First-principles data

[PET-OMat-S (machine-learned potential)] cubic perovskite CaCsF3 (Pm-3m) (remark: without LO-TO splitting): top zone-centre optical mode = 332 cm^-1
[PET-MAD-S 1.6 (machine-learned potential)] Zn2AsI (R-3m) (remark: without LO-TO splitting): top zone-centre optical mode = 146 cm^-1
[PET-OMAD-S (machine-learned potential)] ordered In0.5Al0.5P0.25Sb0.25As0.5 (C2) (remark: without LO-TO splitting): top zone-centre optical mode = 406 cm^-1
[rev-vdW-DF2] Ge2SiC (P-6m2) (remark: without LO-TO splitting): top zone-centre optical mode = 486 cm^-1
[PET-OMat-S (machine-learned potential)] VTaO4 (P-421m) (remark: without LO-TO splitting): top zone-centre optical mode = 817 cm^-1
[DFT (LDA)] ordered ZnS0.5Se0.5 (P3m1), +2% strain applied along the [11-20] axis (remark: without LO-TO splitting): top zone-centre optical mode = 315 cm^-1
[DFT-PBE] ordered Ge0.125Sn0.875 (P-43m) (remark: without LO-TO splitting): top zone-centre optical mode = 191 cm^-1
[DFT-PBE] Si (remark: without LO-TO splitting): top zone-centre optical mode = 503 cm^-1; vs experiment: highest zone-centre phonon 520 cm⁻¹ (diamond cubic, single crystal, micro-Raman)
[PET-OMat-S (machine-learned potential)] ordered W0.75Mo0.25N (P3m1) (remark: without LO-TO splitting): top zone-centre optical mode = 709 cm^-1
[SevenNet-l3i5 (machine-learned potential)] SnNbBa2O6 (P4/mmm) (remark: without LO-TO splitting): top zone-centre optical mode = 541 cm^-1
[MACE-MPA-0 (machine-learned potential)] zinc-blende HgTe, +1.6% [110] uniaxial strain, lateral dimensions fixed (remark: without LO-TO splitting): top zone-centre optical mode = 95 cm^-1; vs experiment: HgTe (zinc blende, F-43m): highest zone-centre phonon 116 cm⁻¹ (film, 1.5 K, resonant Raman scattering)
[GFN1-xTB (tight binding)] TiN (remark: without LO-TO splitting): top zone-centre optical mode = 283 cm^-1
[PET-OMAD-S (machine-learned potential)] YGa2AlN4 (P3m1) (remark: without LO-TO splitting): top zone-centre optical mode = 730 cm^-1
[EAM (force field)] PdFe4 (I4/mmm) (remark: without LO-TO splitting): top zone-centre optical mode = 268 cm^-1
[PET-OMAD-S (machine-learned potential)] t-HfO2, +2% [001] uniaxial strain, lateral dimensions fixed (remark: without LO-TO splitting): top zone-centre optical mode = 654 cm^-1; vs experiment: unstrained HfO2 (monoclinic, P21/c): highest zone-centre phonon 774 cm⁻¹ (highest Raman-active mode, Raman spectroscopy)
[DFT-PBE] Sr2BN2I (R-3m) (remark: without LO-TO splitting): top zone-centre optical mode = 1722 cm^-1